First-principles data

DFT (PBE) run on CHf3N2(110) slab in I4/mmm, no. 139, 6.9 Å thick film finished: E_vac − EF = 2.61 eV
DFT (PBE) run on Si6ON7 in P1, close pair finished: length of lattice vector a = 5.733 Å, cell length b = 7.829 Å, unit-cell parameter c = 7.805 Å, shortest O–O distance = 2.530 Å
DFT (PBEsol) run on Al4As2PSb(11-20) slab in R3m, no. 160, 4.1 Å thick film finished: VBM depth below vacuum = 5.60 eV
DFT (PBE) run on AgLaO2(11-20) slab in P63/mmc, no. 194, 5.8 Å thick film finished: VBM depth below vacuum = 3.92 eV
rev-vdW-DF2 run on Ge2SSe in P21/m, no. 11 finished: cell volume per atom = 22.2 A^3/atom
DFT (PBEsol) run on N2TiZr in P-6m2, no. 187, neutral Ti vacancy, supercell of 36 atoms finished: D(E) averaged from about 0.4 eV below to about 0.4 eV above EF = 0.309 states/eV per atom
PET-OMat-S (machine-learned potential) run on Al2AsSb in P3m1, no. 156 finished: lowest Γ-point phonon frequency excluding acoustic modes (imaginary reported as negative) = 58.70 1/cm
DFT (PBEsol) run on Al5PAs3Sb in R3m, neutral Sb-on-As antisite (site 2 of 3), 70-atom cell, from the pure elements finished: E_f = 0.79 eV
SevenNet-0 (machine-learned potential) run on Ge10SiSn in Pm, no. 6, neutral interstitial Ge, 24-atom cell, chemical potentials of the pure elements finished: E_f = 1.48 eV
optB88-vdW run on GeO4Si(110) slab in C2221, no. 20, 10.2 Å thick film (remark: doubtful: it includes the strain energy of another functional's geometry) finished: E_surf = 1.04 J m⁻²
DFT-LDA run on MoSi4W(100) slab in Cmmm, no. 65, 9.0 Å thick film finished: mean nearest-neighbour distance = 2.511 Å, distance between the top and bottom atomic planes of the slab = 6.789 Å, minimum distance between any two atoms = 2.483 Å
PET-OMAD-S (machine-learned potential) run on Ge3Pd3PtSi in Pm, no. 6, neutral Si vacancy, 32-atom cell, chemical potentials of the pure elements finished: E_f = 1.53 eV
GLLB-SC run on Mo4TeS3Se4, sheet finished: conduction-band effective mass = 0.50 m_e
PET-OMAD-S (machine-learned potential) run on α-Ti in P63/mmc, (11-20) surface, 10.3 Å film finished: E_surf = 2.00 J m⁻² [expt.: Ti (P63/mmc): mean surface energy = 1.7 J/m²]
HSE06@PBE run on Bi3SbTe6 in Cm, no. 8, two-dimensional crystal, 2-layer-thick film finished: VBM depth below vacuum = 4.97 eV
rSCAN run on ilmenite NaSbO3 in R-3, (11-20) surface, 10.7 Å film finished: VBM depth below vacuum = 7.40 eV
HSE06@PBE run on SnGeSSe3 in Cm, sheet, 4 layers finished: calculated minimum direct band gap = 0.817 eV
DFT (PBE) run on Ga2N3Y in P3m1, no. 156, neutral Ga vacancy (site 1 of 2), supercell of 24 atoms finished: total spin magnetic moment of the cell = 3 μB, largest atomic spin magnetic moment = 0.585 μB
PET-OMat-S (machine-learned potential) run on TiTa2N3 in I4/mmm, neutral N vacancy (next to 5 Ta and 1 Ti), 30-atom cell, from the pure elements finished: E_f = 1.19 eV
DFT (PBEsol) run on scheelite-type CaMoO4 in I41/a, (001) surface, 5.7 Å film finished: VBM depth below vacuum = 7.36 eV
EAM (force field) run on AgAl2Pd in Fm-3m, no. 225 finished: cell volume per atom = 17.0 A^3/atom
vdW-DF-cx run on rock-salt ScP in Fm-3m (remark: doubtful: it includes the strain energy of another functional's geometry) finished: enthalpy of formation = -1.61 eV atom⁻¹ [expt.: formation enthalpy = -343 kJ/mol (298 K, Knudsen effusion at 1767-2209 K)]
HSE06@PBE run on Rb2FBr in P4/mbm finished: calculated band gap = 4.68 eV
HSE06@PBE run on cubic potassium hexabromoplatinate in Fm-3m, no. 225 finished: calculated minimum direct band gap = 2.097 eV
DFT-LDA run on Al3In3P2Sb4 in P3m1, no. 156, neutral Al-on-In antisite defect (site 1 of 3), 36-atom cell, chemical potentials of the pure elements (remark: doubtful: it includes the strain energy of another functional's geometry) finished: E_f = -0.09 eV
DFT (PBE) run on Sr2Ni2SiGe in Pmm2, neutral Ni vacancy (next to 1 Ge and 2 Si), 24-atom cell, from the pure elements (remark: doubtful: it includes the strain energy of another functional's geometry) finished: E_f = 1.10 eV
rigid-ion Morse (force field) run on ilmenite magnesium titanate finished: cell volume per atom = 10.6 A^3/atom [expt.: volume = 10.26 Å³/atom (diffraction)]
DFT (PBEsol) run on rhombohedral antimony, Sn on a lattice site, 1 of 32 replaced (remark: doubtful) finished: D(E) averaged from about 0.4 eV below to about 0.4 eV above EF = 0.182 states/eV per atom
DFT (PBE) run on SeSn3Te2(11-20) slab in P-3m1, no. 164, 4.5 Å thick film finished: E_surf = 0.15 J m⁻²
MACE-MPA-0 (machine-learned potential) run on MoSiC2 in R3m (remark: without LO-TO splitting) finished: highest Γ-point phonon frequency = 660 1/cm
DFT (PBE) run on Fe2Ta in P63/mmc, no. 194, Mn substituting for Ta, 1 of 12 replaced finished: D(E) averaged from about 0.4 eV below to about 0.4 eV above EF = 1.247 states/eV per atom, electron spin polarization in an energy window around EF = -10.15 %, total spin magnetic moment of the cell = 31.73 μB, largest atomic spin magnetic moment = 3.106 μB
LAK run on AlAs2In in R3m, no. 160, neutral Al-on-As antisite defect (next to 1 Al and 3 In), supercell of 32 atoms (remark: doubtful) finished: total spin magnetic moment of the cell = 0.209 μB, largest atomic spin magnetic moment = 0.017 μB